{"compound": "Sc2CF2", "space_group": "R-3m", "method": "r²SCAN+rVV10", "V/N [A^3/atom]": 13}
{"compound": "double perovskite Cs2NaScF6", "method": "r²SCAN0", "magnetic moment [μ_B/atom]": 0.0}
{"compound": "AcPaO4", "space_group": "R-3m", "method": "r2SCAN", "bulk modulus B_0 [GPa]": 179}
{"compound": "KNiCl3", "space_group": "P63/mmc", "method": "PBE", "calculated density [g/cm3]": 2.75, "cohesion energy [eV per atom]": 3.19}
{"compound": "K2Pd3S4", "space_group": "Fddd", "method": "r2SCAN", "calculated density [g/cm3]": 4.13, "energy above the lowest-energy combination of other phases [meV per atom]": -33, "cohesion energy [eV per atom]": 3.71}
{"compound": "Ca2La3Pb3", "space_group": "P6_3/mcm", "method": "r2SCAN", "highest magnetic moment on any atom [μ_B]": 0.09, "magnetization [T]": 0.04, "absolute spin polarisation at the Fermi level [%]": 5, "ferromagnetic stabilization energy relative to the lowest competing magnetic order [meV per magnetic atom]": 35}
{"compound": "ThPt2B2C", "space_group": "I4/mmm", "method": "r2SCAN", "bulk modulus B_0 [GPa]": 230}
{"compound": "SrAcNI2", "space_group": "C2/m", "method": "r²SCAN+rVV10", "V/N [A^3/atom]": 34}
{"compound": "Sr5TeS4", "space_group": "I4/mmm", "method": "r2SCAN", "computed E_gap [eV]": 2.3}
{"compound": "AuBi2I", "space_group": "P-3m1", "method": "r2SCAN", "magnetic moment [μ_B/atom]": 0.0}
{"compound": "BaSn2As2", "space_group": "R-3m", "method": "r²SCAN+rVV10", "V/N [A^3/atom]": 29}
{"compound": "CrF2", "space_group": "Immm", "system": "start: HSE06", "method": "spin-polarised G0W0 from HSE06", "energy of the lowest unoccupied d state relative to the CBM (G0W0 on HSE06) [eV]": 0.89}
{"compound": "NaCr2F6", "space_group": "P1", "system": "element: Cr", "method": "r²SCAN+U+V", "average linear-response Hubbard U (r2SCAN) [eV]": 5.91, "mean extended Hubbard parameter V for metal–ligand pairs (r2SCAN, linear response) [eV]": 1.37}
{"compound": "CsAlF4 (cesium tetrafluoroaluminate)", "space_group": "P4/nbm", "method": "PBE", "V/N [A^3/atom]": 22, "measured": "CsAlF4 (P-62m): volume 16.12 Å³/atom (diffraction)"}
{"compound": "Na2Fe2MoO5", "space_group": "C2", "system": "transition: Curie", "method": "PBE+U linear response", "θ_CW (linear response) [K]": -224}
{"compound": "HoAu3", "space_group": "Pmmn", "method": "r2SCAN", "enthalpy of formation [eV per atom]": -0.8}